InLiZr$_{4}$ (Cmmm) | hybrid DFT (HSE06) | theoretical bandgap energy: 0.00 eV
Co$_{4}$RuZr (F$\bar{4}$3m) | SevenNet-0 (machine-learned potential) | longitudinal wave speed c$_{L}$ in a polycrystal: 5.230 km s⁻¹ | polycrystalline transverse sound velocity: 2.397 km s⁻¹ | Debye characteristic temperature from elastic data: 344.0 K
La$_{2}$NbO$_{8}$Ta (C2), +1.6% biaxial strain in the (100) plane | DFT (r2SCAN) | conduction-band effective mass: 2.51 mₑ
InScTe$_{3}$ (Cmc2$_{1}$), -3% uniaxial strain along [100] | rev-vdW-DF2 | strain-induced change in total energy: 4.904 meV per atom | σ$_{uniaxial}$ (tensile > 0): -1.607 GPa
C$_{2}$MgN$_{2}$Se$_{2}$ (P2$_{1}$/c) | DFT (r2SCAN) | conduction-band effective mass: 1.25 mₑ
cubic Laves phase Co$_{2}$Nb, -3% uniaxial strain along [001] | DFT (r2SCAN) | average volume per atom: 12.2 Å³ per atom [measured: unstrained Co2Nb (Fd-3m): volume = 12.95 Å³/atom (diffraction)]
BeS$_{4}$Te$_{2}$Zn$_{5}$ (P3m1) | PET-MAD-S 1.6 (machine-learned potential) | stiffness matrix element C44: 27.07 GPa | ν$_{H}$: 0.286 | longitudinal wave speed c$_{L}$ in a polycrystal: 4.832 km s⁻¹ | polycrystalline transverse sound velocity: 2.643 km s⁻¹ | Debye characteristic temperature from elastic data: 315.6 K
BaO$_{12}$S$_{4}$Sc$_{2}$ (P$\bar{1}$) | DFT (PBEsol) | conduction-band effective mass: 1.47 mₑ
Al$_{3}$O$_{8}$ScZn$_{2}$ (Cm) | MACE-MPA-0 (machine-learned potential) | Voigt–Reuss–Hill shear modulus: 73.10 GPa | E$_{VRH}$: 193.5 GPa | ν$_{H}$: 0.324 | longitudinal wave speed c$_{L}$ in a polycrystal: 8.059 km s⁻¹ | polycrystalline transverse sound velocity: 4.116 km s⁻¹ | Debye characteristic temperature from elastic data: 625.5 K
BrH$_{3}$Pb (Cmc2$_{1}$), at 5 GPa | r²SCAN-L | conduction-band effective mass: 0.30 mₑ
zinc-blende cadmium selenide (F$\bar{4}$3m), +0.8% biaxial strain in the (110) plane | DFT (r2SCAN) | harmonic mean of the directional hole effective masses: 0.239 mₑ | strain-induced change in total energy: 0.702 meV per atom | average in-plane stress (tensile positive): 0.620 GPa [measured: unstrained CdSe (P63mc): hole mass = 0.6 m_e]
Cu$_{4}$Pt$_{3}$ (R3m), +2% biaxial strain in the (0001) plane | DFT (PBEsol) | theoretical bandgap energy: 0.00 eV
Hf2Ti2N (Cmmm) | DFT (r2SCAN) | incompressibility: 152 GPa
Co2Pd5Cu (I4/mmm) | DFT (PBEsol) | average volume per atom: 13.3 Å³ per atom
PtTi (P4/mmm) | hybrid DFT (HSE06) | theoretical bandgap energy: 0.00 eV
cesium copper tribromide (I4/mmm) | r²SCAN0 (remark: doubtful) | theoretical bandgap energy: 1.28 eV [measured: CsCuBr3 (orthorhombic, face-sharing octahedral dimers, C2221): band gap = 1.8 eV (powder, 300 K, diffuse reflectance UV-Vis)]
Zn6S2Te3Se (P1), at 4 GPa | BEEF-vdW | theoretical lowest direct band-gap energy E$_{dir}$: 1.445 eV
Ga$_{3}$In$_{2}$N$_{7}$Sc$_{2}$ (I4/mmm) | PET-OMat-S (machine-learned potential) | lowest optical phonon frequency at Γ (imaginary shown as negative): -179.2 1/cm
Ga$_{2}$GeIn$_{2}$O$_{8}$ (C2/m), -3% biaxial strain in the (001) plane, other dimensions held | DFT (r2SCAN) | theoretical bandgap energy: 2.75 eV
Au$_{2}$Ga$_{2}$SSe$_{3}$ (Fmm2) | DFT (r2SCAN) | ρ: 5.164 g/cc | mean distance to the closest neighbouring atom: 2.366 Å | unit-cell parameter a: 6.112 Å | unit-cell parameter b: 14.22 Å | lattice constant c: 11.87 Å | avg. NN distance at the Au site (10 neighbors): 3.528 Å
BaSrZnP2 (Cmc21) | GLLB-SC | harmonic mean of the directional hole effective masses: 0.404 mₑ
CoCu$_{2}$Sb$_{8}$ (P$\bar{1}$) | hybrid DFT (HSE06) | density of electronic states g(E) within roughly 0.4 eV on either side of the Fermi level: 0.318 states/eV per atom
Cd5Mg2Te7 (R3m), -2.4% uniaxial strain along [0001] | DFT (PBEsol) | harmonic mean of the directional hole effective masses: 0.222 mₑ | strain-induced change in total energy: 2.926 meV per atom | σ$_{uniaxial}$ (tensile > 0): -1.108 GPa
FeNi$_{6}$ (R$\bar{3}$m) | EAM (force field) | lowest optical phonon frequency at Γ (imaginary shown as negative): 59.38 1/cm
gadolinium vanadate (I4$_{1}$/amd), -0.8% uniaxial strain along [001] | MACE-MPA-0+D3(BJ) (machine-learned potential) | average volume per atom: 14.0 Å³ per atom [measured: unstrained GdVO4 (I41/amd): volume = 13.86 Å³/atom (293 K, diffraction)]
AgNi$_{4}$Pt$_{5}$ (P4/mmm) | DFT (PBEsol) | ρ: 16.34 g/cc | mean distance to the closest neighbouring atom: 2.603 Å | unit-cell parameter a: 2.700 Å | lattice constant c: 18.37 Å | avg. NN distance at the Ag site (12 neighbors): 2.814 Å
Cu$_{2}$MgMnN (P4/mmm) | LAK (remark: not the ground state) | total magnetic moment per atom: 0.63 μB per atom
α-carbon tetrafluoride, at 1 GPa | HSE06+D3 | longest F–neighbour distance in the first coordination sphere: 1.325 Å | volume change: -9.547 %
Na$_{2}$NbO$_{4}$Tl (I$\bar{4}$2m) | MS-PBEl | ΔH$_{f}$: -1.98 eV/atom
Lu2ZnSi (P4/mmm) | SevenNet-0 (machine-learned potential) (remark: without LO-TO splitting) | maximum zone-center phonon frequency (no LO-TO splitting): 201 1/cm
AlGa$_{2}$N$_{2}$P (P6$_{3}$mc) | hybrid DFT (HSE06) (remark: doubtful: it includes the strain energy of another functional's geometry) | ΔH$_{f}$: -0.45 eV/atom
HfP$_{4}$V$_{6}$ (P$\bar{6}$m2), on the lattice of HfCr6P4 | DFT (r2SCAN) | incompressibility: 294 GPa